{"formula": "Ti2AlInN", "sg": "P2/c", "case": "2/2 SL", "xc": "DFT-PBEsol", "formation energy [eV/atom]": -0.95}
{"formula": "KNaCu2Te2", "sg": "P-3m1", "xc": "optB88-vdW", "formation energy [eV/atom]": -0.55}
{"formula": "TaMoN", "sg": "P4/nmm", "xc": "PET-OMat-S (machine-learned potential)", "formation energy [eV/atom]": -0.78}
{"formula": "Y3PtZn2", "sg": "P4/mmm", "xc": "DFT-PBEsol", "formation energy [eV/atom]": -0.65}
{"formula": "YAsTe", "sg": "Pnma", "xc": "PET-MAD-S 1.6 (machine-learned potential)", "formation energy [eV/atom]": -1.35}
{"formula": "CdSe", "sg": "P63/mmc", "xc": "MACE-MPA-0 (machine-learned potential)", "formation energy [eV/atom]": -0.45, "experimental value": "CdSe (hexagonal, P63mc): formation enthalpy -136 kJ/mol"}
{"formula": "TiBr2I2", "sg": "Cmmm", "xc": "rev-vdW-DF2", "formation energy [eV/atom]": -1.24}
{"formula": "Sr2MgGa7", "sg": "P-4m2", "xc": "DFT-PBEsol", "formation energy [eV/atom]": -0.42}
{"formula": "Heusler Co2FeGa", "xc": "RPA@PBEsol", "remark": "doubtful: it includes the strain energy of another functional's geometry", "formation energy [eV/atom]": -0.23, "experimental value": "formation enthalpy -103.2 kJ/mol (powder, 298 K, high-temperature direct synthesis calorimetry)"}
{"formula": "WV4", "sg": "I4/m", "xc": "MACE-MPA-0 (machine-learned potential)", "formation energy [eV/atom]": -0.04}
{"formula": "Cr4CoRh", "sg": "F-43m", "case": "1/1 SL", "xc": "AM05", "remark": "doubtful: it includes the strain energy of another functional's geometry", "formation energy [eV/atom]": 0.14}
{"formula": "Au8CuAgIn2", "sg": "Pmmm", "case": "1/1 SL", "xc": "WC", "remark": "doubtful: it includes the strain energy of another functional's geometry", "formation energy [eV/atom]": -0.08}